Calculated properties

Crystal	Symmetry	System	observed	Theory	Remark	Result
L12 CuAu₃	-	Hf_Au center, dopant: Hf, 8.33%	-	r²SCAN	-	lattice parameter along the a axis 4.031 Å; average of the 12 shortest interatomic distances from the doping site 2.834 Å; ΔV/V (per-atom volumes) 1.581 %
SrHfO3	Cmcm	Mg substituting for Sr (4-fold site), 1 in 8	-	DFT-LDA	doubtful: it includes the strain energy of another functional's geometry	ΔE_sub 2.0 eV
LiAgMoO4	I-4	(100) surface, 5.0 Å film	-	r²SCAN	-	EA 3.7 eV
ordered BaMgAl₀.₂₅Ga₀.₇₅	I4mm	-	-	GGA-PBEsol	-	formation energy from the elements -0.3 eV atom⁻¹
Zr₂HfNaO₆	Cm	-	-	SevenNet-0 (machine-learned potential)	-	incompressibility 124 GPa
Ni3Cu2Al	P-3m1	(0001) surface, 18.5 Å film	-	EAM (force field)	-	γ_surf 1.5 J/m²
TiNiAl6	C2/m	(010) surface, 9.8 Å film	-	r²SCAN	-	work function 4.3 eV
PdFeNb₂	P4/mmm	Ni_Fe center, dopant: Ni, 12.5%	-	PBEsol+DMFT	-	largest long-lived d-shell local moment in the paramagnetic state 0.497 μB; largest equal-time local magnetic moment of any d shell 1.822 μB
mercury chromium selenide	Fd3̄m	-	ordered moment = 3 μB (for Cr, 2 K, saturation magnetization per Cr ion)	GGA-PBEsol	-	mean density of states in a window of roughly ±0.4 eV centred on EF 0.221 states/eV per atom; DOS spin polarization near EF 72.38 %; max. atomic spin moment ms 2.911 μB
ZnAuRh₂Ba₄ (112̄0) surface	P6̄m2	film 4.5 angstroms in thickness	-	DFT-LDA	-	mean density of states in a window of roughly ±0.2 eV centred on EF 0.808 states/eV per atom
InCuSrSe₃ (010) surface	P2₁/m	film 6.1 angstroms in thickness	-	r²SCAN	-	ionization energy 4.5 eV
Pt₆CaB₂ (101̄1) surface	P6/mmm	film 10.8 angstroms in thickness	-	GGA-PBEsol	-	mean density of states in a window of roughly ±0.2 eV centred on EF 0.471 states/eV per atom
HPN₂ (100) surface	P2₁2₁2₁	film 7.0 angstroms in thickness	-	HSE	-	EA 3.4 eV
CaNi2AlGa	F222	-	-	MACE-MPA-0 (machine-learned potential)	-	volume 17 Å^3/atom
Al₃Cu₂La	P6/mmm	neutral V_La center, supercell size: 72 atoms, reference: pure elements	-	r²SCAN+SOC	doubtful: it includes the strain energy of another functional's geometry	E_form 4.2 eV
Zn₃BPO₇	Cm	Cd_Zn center (site 1 of 3), 1/12 substitution	-	HSE	-	theoretical largest energy gap near the Fermi level 5.084 eV; theoretical HOMO-LUMO energy gap ΔEHL 5.084 eV
SrHfV2O8	P-1	neutral O vacancy (site 2 of 3), 36-atom cell	-	GGA-PBEsol	doubtful: two programs disagree under PBEsol	net magnetic moment of the simulation cell (spin only) 2 μB; max. atomic spin moment ms 1.120 μB
Y₅LaAs₆	C2/m	neutral La_Y center (site 3 of 3), supercell size: 36 atoms, reference: pure elements	-	GGA-PBEsol	-	E_form 0.3 eV
Sc₄C₂Bi	R3̄m	-	-	PET-MAD-S 1.6 (machine-learned potential)	-	formation energy from the elements -0.7 eV atom⁻¹
AuFeSr₂O₆	R3̄	-	-	HSE	not the ground state	theoretical largest energy gap near the Fermi level 1.292 eV; theoretical HOMO-LUMO energy gap ΔEHL 1.292 eV; max. atomic spin moment ms 4.112 μB
Zn₂Co₅Fe (100) surface	I4/mmm	film 7.9 angstroms in thickness	-	GGA-PBEsol	-	magnetic moment per atom 1.2 μB/atom
PdPt₄Ti₅	P4/mmm	neutral Pd_Pt center (site 1 of 2), supercell size: 40 atoms, reference: pure elements	-	r²SCAN	-	E_form 0.8 eV
ordered Zr₀.₅Ti₁.₅N (010) surface	Amm2	film 13.9 angstroms in thickness	-	HSE	-	mean density of states in a window of roughly ±0.2 eV centred on EF 0.382 states/eV per atom
Pb3SeSTe	C2/c	-	-	PET-OMAD-S (machine-learned potential)	-	volume 29 Å^3/atom
Bi₄BaO₆Br₂	I4/mmm	-	-	OFR2	doubtful	mean density of states in a window of roughly ±0.4 eV centred on EF 0.173 states/eV per atom
Ga₄V₂Mg	I4/mmm	Mo_V center, 1/8 substitution	-	GGA-PBEsol	doubtful: the cells may be in different spin or electronic states, so their differences needn't come from the stated change	mean density of states in a window of roughly ±0.4 eV centred on EF 0.461 states/eV per atom
Bi₂InY (110) surface	P4/mmm	film 11.8 angstroms in thickness	-	WC	doubtful: it includes the strain energy of another functional's geometry	γ_surf 0.5 J/m²
WTa₂B₂	-	film, in (100) orientation,, ca. 12 Å thick, in the ordered crystal's own setting, outermost Ta sites occupied by Mo	-	TM	-	mean density of states in a window of roughly ±0.2 eV centred on EF 0.432 states/eV per atom
Cu₉Ag	Cmmm	neutral V_Cu center (site 3 of 5), supercell size: 50 atoms	-	r²SCAN	-	average nearest-neighbor outward relaxation at the defect site -0.022 Å; displacement d_max of the most displaced host atom 0.098 Å
InPdPt (010) surface	C2/m	film 4.1 angstroms in thickness	-	GGA-PBEsol	-	work function 4.7 eV
ZnTa₂Ti₂	Fmmm	-	-	DFT-LDA	-	mean density of states in a window of roughly ±0.2 eV centred on EF 1.268 states/eV per atom
ordered Sn₀.₅Ge₀.₅S₀.₅Se₀.₅	Pm	-	-	rev-vdW-DF2	-	lattice parameter along the a axis 4.434 Å; b lattice parameter 3.941 Å; c lattice constant 22.20 Å